First-principles data

Q: What does GGA-PBEsol give for an ultrathin sheet of VSnSeS3 (remark: doubtful: the average over energy may be far from the value at the Fermi level itself, and can even change the other way)?
A: The electronic DOS in a window of about ±0.4 eV centered on the Fermi energy is 0.468 states/eV per atom.

Q: What does GGA-PBEsol give for the (11-20) CoCu surface in P-6m2, hexagonal (3.7 Å thick film)?
A: The workfunction is 3.80 eV.

Task: estimate the GGA-PBEsol result for the (001) bcc Fe surface in Im-3m, cubic (4.2 Å thick film).
Answer: electronic DOS in a window of about ±0.2 eV centered on the Fermi energy 1.224 states/eV per atom, spin polarisation of the electronic states near the Fermi level -62.40 % and maximum site-projected spin moment 2.880 μB

Task: estimate the SevenNet-0 (machine-learned potential) result for Sc3Al2InN6 in Cm.
Answer: volume per atom 10.8 A^3/atom

Task: estimate the optB88-vdW result for neutral Cu on the Al site in CuCoAl2 in P4/mmm, tetragonal (supercell size: 32 atoms, reference: pure elements) (remark: doubtful: it includes the strain energy of another functional's geometry).
Answer: formation energy 0.75 eV

Q: What does SevenNet-l3i5 (machine-learned potential) give for a Bi substitutional on Ge in SiGe in P-6m2, hexagonal (doped at 1 in 18, biaxially strained by +0.8% in the (0001) plane)?
A: The ΔE_sub is 1.20 eV.

Q: What does GGA-PBEsol give for Zn4TeSe3 in P-43m, cubic?
A: The hole conductivity effective mass (directional harmonic mean) is 0.196 mₑ, the Voigt–Reuss–Hill shear modulus is 27.52 GPa, the Young's modulus E in the Hill approximation is 71.74 GPa, the highest Γ-point phonon frequency of the simulation cell is 205.2 cm-1, the enthalpy of mixing ΔH_mix from the F-43m end members ZnTe and ZnSe is 17.73 meV atom⁻¹ and the Poisson's ratio νH in the Hill approximation is 0.303.

Q: What does LDA give for A15 Nb3Au?
A: The volume per atom is 16.9 A^3/atom.
In experiments on it, the volume is 17.56 Å³/atom (diffraction).

Q: What does GGA-PBE give for a neutral vacancy on the Ti sublattice (site 2 of 3) in Ba2SrTi3O9 in P4mm, tetragonal (30 atoms per supercell)?
A: The calculated largest gap near EF is 2.010 eV and the calculated energy of the lowest unoccupied state relative to the highest occupied state is 0.000 eV.

Task: estimate the GGA-PBEsol result for the (10-10) surface of TiMoN2 in P-3m1 (7.4 Å film).
Answer: workfunction 4.32 eV

Task: estimate the GGA-PBE result for Hf3Ti2N5 in Immm, orthorhombic.
Answer: a 3.144 angstrom, cell parameter along the b axis 4.443 angstrom and unit-cell edge length c 15.72 angstrom

Task: estimate the r²SCAN result for the (001) surface of Ir2Co3 in Immm (12.9 Å film) (remark: doubtful).
Answer: workfunction 4.83 eV

Task: estimate the SCAN result for an ultrathin sheet of Tl3As5O9 in P31m, trigonal (1L nanosheet) (remark: doubtful).
Answer: EA 5.35 eV

Task: estimate the SevenNet-0 (machine-learned potential) result for the (001) CoNiSi2 surface in P21, monoclinic (17.9 Å thick film).
Answer: γ_surf 0.91 J/m²

Task: estimate the GGA-PBEsol result for the (100) Na3Sn surface in I4/mmm, tetragonal (9.6 Å thick film).
Answer: γ_surf 0.40 J/m²

Q: What does GGA-PBE give for RbNa2BO3 in Pmmn?
A: The ε(0) is 7.3.

Q: What does GGA-PBEsol give for neutral Si on the Co site (next to 6 Co, 1 Ge and 6 Si) in Co4GeSi3 in R3, rhombohedral (supercell size: 32 atoms, reference: pure elements)?
A: The formation energy is 3.34 eV.

Q: What does r²SCAN give for a neutral vacancy on the O sublattice (site 2 of 2) in HfZrGe2O8 in C2, monoclinic (supercell size: 24 atoms, reference: pure elements)?
A: The formation energy is 4.39 eV.

Task: estimate the GGA-PBEsol result for Sn4Si3Ge5 in Cm.
Answer: enthalpy of formation 0.08 eV per atom

Q: What does GGA-PBEsol give for a (11-20) film of KO3Br (about 12 Å thick, with S for the outermost O)?
A: The EA is 3.30 eV.

Task: estimate the r²SCAN result for a neutral Ge vacancy (site 3 of 5) in SnSi4Ge5 in Cm (30-atom cell, from the pure elements) (remark: doubtful: it includes the strain energy of another functional's geometry).
Answer: formation energy 2.72 eV

Task: estimate the LDA result for the (11-20) surface of TaNbC2 in P-6m2 (5.5 Å film) (remark: doubtful).
Answer: workfunction 4.27 eV

Q: What does GGA-PBEsol give for the (001) rutile HfO2 surface (4.8 Å thick film)?
A: The EA is 2.17 eV.
In experiments on HfO2 (phase not stated), the electron affinity is 2.7 eV.

Q: What does r²SCAN give for the (001) cubic RuTe2 surface (12.8 Å thick film)?
A: The IP is 5.04 eV.